First-principles data

rigid-ion Morse (force field) gives cubic BaZrO₃ (Pm3̄m, no. 221) (+2.4% uniaxial strain along [111], other dimensions held) (remark: without LO-TO splitting) a highest-frequency Γ mode without LO–TO splitting of 777 1/cm. Measurements on unstrained BaZrO3 (cubic perovskite, Pm-3m) find a highest zone-centre phonon of 516 cm⁻¹ (single crystal, infrared reflectivity with Kramers-Kronig analysis).
RPBE gives hexagonal close-packed Li (remark: without LO-TO splitting) a highest-frequency Γ mode without LO–TO splitting of 323 1/cm.
SevenNet-0 (machine-learned potential) gives cubic ordered ZnTe₀.₇₅Se₀.₂₅ (Pm3̄m, no. 221) (remark: without LO-TO splitting) a highest-frequency Γ mode without LO–TO splitting of 133 1/cm.
SevenNet-0 (machine-learned potential) predicts that cubic SrRu₂NbO₆ (Fm3̄m, no. 225) (remark: without LO-TO splitting) has a highest-frequency Γ mode without LO–TO splitting of 736 1/cm.
DFT (r2SCAN) gives rock-salt YAs (Fm-3m) (at 4.5 GPa) (remark: without LO-TO splitting) a highest-frequency Γ mode without LO–TO splitting of 196 1/cm.
PET-OMat-S (machine-learned potential) predicts that monoclinic HfTiV₂O₈ (P2, no. 3) (remark: without LO-TO splitting) has a highest-frequency Γ mode without LO–TO splitting of 758 1/cm.
PET-OMat-S (machine-learned potential) gives rhombohedral ordered Cd₀.₅Zn₀.₅S (R3m, no. 160) (-1.5% biaxial strain in the (10-10) plane, other dimensions held) (remark: without LO-TO splitting) a highest-frequency Γ mode without LO–TO splitting of 324 1/cm.
DFT-PBEsol gives O3-NaCoO₂ (R3̄m, no. 166) (remark: without LO-TO splitting) a highest-frequency Γ mode without LO–TO splitting of 577 1/cm. When it is measured, the highest zone-centre phonon is 586.4 cm⁻¹ (alpha, three-layer hexagonal cell, powder, 300 K, Raman).
DFT-PBEsol gives monoclinic AgAlAs₂P₂ (C2, no. 5) (at 0.5 GPa) (remark: without LO-TO splitting) a highest-frequency Γ mode without LO–TO splitting of 398 1/cm.
MACE-MPA-0+D3(BJ) (machine-learned potential) predicts that 1T-HfSe2 (P-3m1) (+3% biaxial strain in the (0001) plane) (remark: without LO-TO splitting) has a highest-frequency Γ mode without LO–TO splitting of 196 1/cm.
DFT-PBEsol predicts that orthorhombic NiSi (Pmmn, no. 59) (+2.4% uniaxial strain along [010]) (remark: without LO-TO splitting) has a highest-frequency Γ mode without LO–TO splitting of 413 1/cm. Measurements on NiSi (Pnma) find a highest zone-centre phonon of 398 cm⁻¹ (film, Raman scattering at room temperature).
DFT-PBEsol predicts that tetragonal NaAgF₂ (P4/mmm, no. 123) (remark: without LO-TO splitting) has a highest-frequency Γ mode without LO–TO splitting of 278 1/cm.